{"formula": "lautite (CuAsS)", "xc": "PBEsol", "a-axis lattice constant [Å]": 11.28, "lattice constant b [Å]": 3.765, "c-axis length [Å]": 5.377, "density ρ [g/cm³]": 4.959, "avg. NN distance r_NN [Å]": 2.269, "shortest interatomic contact [Å]": 2.261, "measured": "a = 11.347, b = 3.753, c = 5.453 Å (298 K, diffraction, on the paper's own axes); CuAsS (lautite, Pna21): density 4.818 g/cm³ (calculated from X-ray cell)"}
{"formula": "ordered TiSi0.5Ge0.5", "sg": "No. 47", "case": "substitutional Sb impurity at the Ge site, 12.5% Sb-doped", "xc": "PBEsol", "a-axis lattice constant [Å]": 3.638, "lattice constant b [Å]": 3.766, "c-axis length [Å]": 4.432, "mean dopant-site bond length (CN = 12) [Å]": 2.868, "per-atom volume change ΔV/V_0 [%]": 2.010}
{"formula": "PdSeS", "sg": "No. 14", "xc": "PBEsol", "a-axis lattice constant [Å]": 5.702, "lattice constant b [Å]": 7.358, "c-axis length [Å]": 5.632, "density ρ [g/cm³]": 6.113, "avg. NN distance r_NN [Å]": 2.281, "cell angle beta (conventional cell) [degrees]": 90.56}
{"formula": "ordered Cd0.375Zn0.625S", "sg": "No. 156", "case": "substitutional Mg impurity at the Zn site (site 1 of 5), 1 of 15 replaced", "xc": "PBEsol", "a-axis lattice constant [Å]": 3.907, "c-axis length [Å]": 25.86, "mean dopant-site bond length (CN = 4) [Å]": 2.448, "per-atom volume change ΔV/V_0 [%]": 0.676}
{"formula": "BiIn2SbTe6", "sg": "Cm", "xc": "PBE+D3(BJ)", "a-axis lattice constant [Å]": 19.85, "lattice constant b [Å]": 4.319, "c-axis length [Å]": 7.399, "density ρ [g/cm³]": 7.003, "avg. NN distance r_NN [Å]": 2.983, "cell angle beta (conventional cell) [degrees]": 97.54}
{"formula": "ordered Mg0.5Cd0.5F2", "sg": "No. 65", "case": "substitutional O impurity at the F site (4-fold site), 6.25% O-doped, +1.5% (010) epitaxial strain ({110} in tetragonal indexing)", "xc": "PBEsol", "a-axis lattice constant [Å]": 6.948, "lattice constant b [Å]": 7.060, "c-axis length [Å]": 3.290, "mean dopant-site bond length (CN = 4) [Å]": 2.247, "per-atom volume change ΔV/V_0 [%]": 0.171}
{"formula": "ZrHfSi2O8", "sg": "No. 119", "case": "substitutional Ge impurity at the Si site (site 1 of 2), 1 of 6 replaced", "xc": "PBE", "a-axis lattice constant [Å]": 6.678, "c-axis length [Å]": 6.068, "mean dopant-site bond length (CN = 4) [Å]": 1.746, "per-atom volume change ΔV/V_0 [%]": 1.349}
{"formula": "ordered MoS1.5Te0.5", "sg": "No. 187", "case": "substitutional Sb impurity at the Te site, 1 of 6 replaced", "xc": "PBE+D3(BJ)", "a-axis lattice constant [Å]": 3.208, "c-axis length [Å]": 25.13, "mean dopant-site bond length (CN = 3) [Å]": 2.780, "per-atom volume change ΔV/V_0 [%]": -0.631}
{"formula": "VNb2TaO10", "sg": "No. 6", "xc": "LDA", "a-axis lattice constant [Å]": 3.881, "lattice constant b [Å]": 3.744, "cell angle beta (conventional cell) [degrees]": 90.09}
{"formula": "CrB", "sg": "Cmcm", "xc": "r2SCAN", "a-axis lattice constant [Å]": 2.904, "lattice constant b [Å]": 7.794, "c-axis length [Å]": 2.901, "measured": "a = 2.972, b = 7.865, c = 2.93 Å (powder, X-ray diffraction, on the paper's own axes)"}
{"formula": "ilmenite-type lithium metaarsenate", "xc": "r2SCAN", "a-axis lattice constant [Å]": 4.818, "c-axis length [Å]": 14.15, "measured": "a = 4.808, c = 14.21 Å (trigonal)"}
{"formula": "CuAl", "sg": "No. 166", "xc": "PBE", "a-axis lattice constant [Å]": 2.789, "c-axis length [Å]": 12.37, "density ρ [g/cm³]": 5.410, "avg. NN distance r_NN [Å]": 2.616, "shortest interatomic contact [Å]": 2.616, "measured": "CuAl (η, C2/m): density 5.31 g/cm³"}
{"formula": "YAlO3 (yttrium monoaluminate)", "sg": "No. 155", "case": "substitutional N impurity at the O site (next to 2 Al and 2 Y), 2.38% N-doped", "xc": "r2SCAN", "a-axis lattice constant [Å]": 5.353, "c-axis length [Å]": 13.79, "mean dopant-site bond length (CN = 4) [Å]": 2.099, "per-atom volume change ΔV/V_0 [%]": 0.335}
{"formula": "ordered Si0.5Ge0.5", "sg": "No. 166", "case": "substitutional Bi impurity at the Ge site, 1 of 14 replaced", "xc": "PBEsol", "a-axis lattice constant [Å]": 3.943, "c-axis length [Å]": 19.40, "mean dopant-site bond length (CN = 4) [Å]": 2.674, "per-atom volume change ΔV/V_0 [%]": 2.268}
{"formula": "Li4AlTaO6", "sg": "Amm2", "xc": "PBEsol", "a-axis lattice constant [Å]": 3.965, "lattice constant b [Å]": 10.33, "c-axis length [Å]": 6.177}
{"formula": "tetragonal barium tin tetrafluoride", "case": "substitutional Bi impurity at the Sn site, 1 of 4 replaced", "xc": "PBE+D3(BJ)", "a-axis lattice constant [Å]": 4.429, "c-axis length [Å]": 10.48, "mean dopant-site bond length (CN = 5) [Å]": 2.334, "per-atom volume change ΔV/V_0 [%]": -2.678}